Simulation summary

Crystal, Symmetry, System, Functional, Remark, low-frequency dielectric constant, observed
cubic ZnO₂, -, biaxially strained by +1% in the (110) plane, r²SCAN+D4, -, 10.0, -
Mg₂AlBiO₆, R3, -, GGA-PBEsol, -, 12.8, -
Sr2ScNbO6, Fm-3m, on the lattice of Sr2AlNbO6, r²SCAN, doubtful: two programs disagree under PBEsol, 52.5, -
LaTaO₄, I4₁/a, -, r²SCAN, -, 15.7, "LaTaO4 (monoclinic P21/c): static permittivity = 21.2 (ceramic, 300 K, infrared reflectivity fit)"
NaBiTe₂, R3m, -, GGA-PBEsol, -, 35.4, -
KLaTe2, R-3m, -, r²SCAN+D4, -, 11.8, -
CsAgMgTe₂, I4̄m2, +3% uniaxial strain parallel to [100], r²SCAN, -, 10.0, -
Sc₄La₃BiO₁₂, P1, biaxially strained by +1% in the (001) plane, GGA-PBEsol, -, 38.5, -
ordered KNa₀.₂₅Li₀.₇₅S₀.₅Se₀.₅, Fmm2, -, r²SCAN, -, 8.4, -
post-perovskite MgGeO3, Cmcm, +1% biaxial strain in the (100) plane, GGA-PBEsol, -, 25.8, "unstrained MgGeO3 (Pbca): static permittivity = 6.8 (polycrystal, microwave dielectric measurement)"
Be3HgTe4, P-43m, "+3% biaxial strain in the (110) plane, other dimensions held", r²SCAN, doubtful, 11.6, -
LiInSSe, I2₁2₁2₁, +1.5% uniaxial strain parallel to [100], r²SCAN, -, 8.0, -
CaSb2SnO6, R3, +0.75% shear strain between [1-100] and [0001], r²SCAN, -, 7.8, -
Lu2Ge2O7, Fd-3m, on the lattice of Lu2Si2O7, r²SCAN, -, 13.3, -
ordered Ba₀.₅Sr₀.₅La₂ZnO₅, I422, -, r²SCAN, -, 48.8, -
scheelite LaNbO₄, -, +3% uniaxial strain parallel to [001], GGA-PBEsol, -, 17.8, unstrained LaNbO4 (C2/c): static permittivity = 19.3 (microwave dielectric ceramic)
CO2, C2, -, r²SCAN, -, 5.5, "CO2 (Pa-3): static permittivity = 2.12 (polycrystal, 96% dense, time-domain reflectometry)"
In2GaAl2P5, I-4m2, -, GGA-PBEsol, -, 12.3, -
Mo₂WN₆, C222, -, r²SCAN, doubtful, 38.9, -
LiLuPdSn, F-43m, -, LDA, doubtful, 25.6, -
Sr4PbTeSe4, I4/m, -, r²SCAN, -, 22.1, -
PbCd₃Se₃S, Cm, -, GGA-PBEsol, -, 11.5, -
CdAlInS4, I-4, -, GGA-PBEsol, -, 9.8, -
Bi2SiO5, Cmc21, -, GGA-PBEsol, -, 31.0, static permittivity = 30 (orthorhombic)